DFT results

Within r2SCAN meta-GGA, Ga3AlAs4(010) surface (Cm, no. 8) (9.9 Å slab) is found to have an ionization energy of 5.47 eV. When the (110) surface of ZnSe (F-43m) is measured, the ionisation energy is 6.82 eV ((110) face). Within PBE0@PBE, the (110) surface of ZnSe (zinc selenide) (12.0 Å slab) is found to have an ionization energy of 6.75 eV.